Computed values

With optB88-vdW, we obtain for the neutral Li_i defect in trigonal GaIn2Sb3 (P3m1) (24-site supercell, all Δμ = 0 relative to the elemental phases) (remark: doubtful: it includes the strain energy of another functional's geometry) a formation energy of -0.10 eV.
Calculations on a monoclinic InAl5P6(010) slab (Cm) (11.7 Å thick film) with HSE06 yield an ionization potential (IP) of 6.14 eV.
Calculations on the C_N defect (next to 3 In and 3 Y) in rhombohedral InScY2N4 (R3m) (doped with 25% carbon) with PBE (remark: doubtful: the moment doesn't fit the electron count, so bands are partly filled on this k-mesh) yield a total magnetic moment per cell of 0.657 Bohr magnetons and a maximum atom-resolved spin moment of 0.548 Bohr magnetons.
With PBE, we obtain for a hexagonal Ta2AsP(11-20) slab (P-6m2) (8.4 Å thick film) an E_vac − E_F of 4.30 eV.
Calculations on a trigonal In2PAs(11-20) slab (P3m1) (6.4 Å thick film) with MACE-MPA-0+D3(BJ) (machine-learned potential) yield a γ_surf of 0.67 J m⁻².
Calculations on a D019 InTi3(0001) slab (4.7 Å thick film) with r²SCAN (remark: doubtful: it includes the strain energy of another functional's geometry) yield a γ_surf of 1.78 J m⁻².
With r²SCAN, we obtain for monoclinic Zn2SeTe (P2) a volume per atom of 23.2 Å^3/atom.
With PBE, we obtain for NaNbO3 (R3c) a volume per atom of 12.4 Å^3/atom. When it is measured, the volume is 11.93 Å³/atom (84 K, diffraction).
With HSE06@PBE, we obtain for InGaS2 (R3m) a calculated smallest valence-to-conduction band gap at the same k-point of 1.570 eV.
With HSEsol, we obtain for the (001) surface of β-SnF2 (P212121) (8.2 Å film) a calculated electronic band gap of 4.59 eV.
With PBEsol, we obtain for tetragonal BiAgKCsI2Br4 (I-4m2) a calculated electronic band gap of 0.84 eV.
With SCAN, we obtain for the Si_P defect (next to 3 Al and 1 Ga) in trigonal AlGa2P2As (P3m1) (sublattice concentration 1/8) (remark: doubtful) a total magnetic moment per cell of 0.215 Bohr magnetons and a maximum atom-resolved spin moment of 0.027 Bohr magnetons.
With mBJ, we obtain for orthorhombic GeSiO4 (C222_1) a calculated largest E_g near the Fermi energy of 7.239 eV and a calculated energy separation between the highest filled and lowest empty states of 7.239 eV.
With PBE+D3, we obtain for trigonal CuLiCl2 (P3m1) (remark: doubtful: it includes the strain energy of another functional's geometry) a formation energy of -1.19 eV atom⁻¹.
Calculations on a trigonal ZnMgO2(11-20) slab (P3m1) (4.9 Å thick film) with HSE06+D3(BJ) yield an EA of 3.03 eV.
With rev-vdW-DF2, we obtain for 2H-WTe2 (remark: doubtful) a direction-averaged hole mass m_h (harmonic mean) of 0.477 m₀.
With r²SCAN, we obtain for the Zr_Y defect in rhombohedral Al2YLaO6 (R32) (sublattice concentration 1/4) a substitution energy of 3.56 eV.
Calculations on an atomically thin sheet of monoclinic Sb4Se3S3 (P2/m) (1-layer-thick film) with optB88-vdW yield an EA of 5.23 eV.
With r²SCAN, we obtain for orthorhombic Ga3PAs2 (Imm2) a volume per atom of 21.9 Å^3/atom.
With HSE06, we obtain for a tetragonal In2CuPS2(100) slab (I-4m2) (4.0 Å thick film) a calculated electronic band gap of 1.89 eV.
With PBE, we obtain for monoclinic Ti2ZrHfO8 (Pm) a volume per atom of 11.8 Å^3/atom.
With PBEsol, we obtain for the neutral Vac_Rb defect in body-centered cubic Rb (supercell size: 32 atoms) a density of states within about 0.4 eV of the Fermi energy of 0.885 states/eV per atom.
With PW91, we obtain for a (010)-oriented slab of SnSiO4 (~9 Å thick ({100} of the parent tetragonal lattice)) a calculated electronic band gap of 2.04 eV.
With LDA, we obtain for a C54 TiSi2(100) slab (Fddd) (4.8 Å thick film) a γ_surf of 2.34 J m⁻².
Calculations on orthorhombic GaIn3P4 (Amm2) with PBE yield a calculated largest E_g near the Fermi energy of 0.419 eV and a calculated energy separation between the highest filled and lowest empty states of 0.419 eV. In experiments on In0.75Ga0.25P (P63mc), the band gap is 1.6 eV (nanostructure, 10 K, photoluminescence assigned to band-to-band emission).
Calculations on InGaAs2 (P1) with HSE06 yield a calculated largest E_g near the Fermi energy of 0.702 eV and a calculated energy separation between the highest filled and lowest empty states of 0.702 eV. As measured, Ga0.5In0.5As (alloy, F-43m) has a band gap of 0.75 eV.
Calculations on the (100) surface of TiAg (P4/nmm) (7.1 Å film) with LDA yield a ⟨d_NN⟩ of 2.696 angstrom, a z_max − z_min of the slab's atomic positions of 5.647 angstrom and a shortest interatomic distance of 2.548 angstrom.
With r²SCAN, we obtain for As substituting for Ge in Ta6SnGe (Pm-3) (1 in 4) (remark: doubtful) a density of states within about 0.4 eV of the Fermi energy of 0.776 states/eV per atom.
Calculations on monoclinic Al2InYGa2N6 (Cm) with optB88-vdW yield a formation energy of -0.87 eV atom⁻¹.
With PBE0@PBE, we obtain for the (11-20) surface of GaAlSb2 (P3m1) (4.4 Å film) an ionization potential (IP) of 5.90 eV.
With PBEsol, we obtain for Cu substituting for Co in half-Heusler MnCoSb (F-43m) (1 in 8) a density of states within about 0.4 eV of the Fermi energy of 0.571 states/eV per atom, a total magnetic moment per cell of 26.27 Bohr magnetons and a maximum atom-resolved spin moment of 3.576 Bohr magnetons.
Calculations on rock-salt CdS with LDA yield a calculated electronic band gap of 0.00 eV. In experiments on CdS (P63mc), the band gap is 2.42 eV.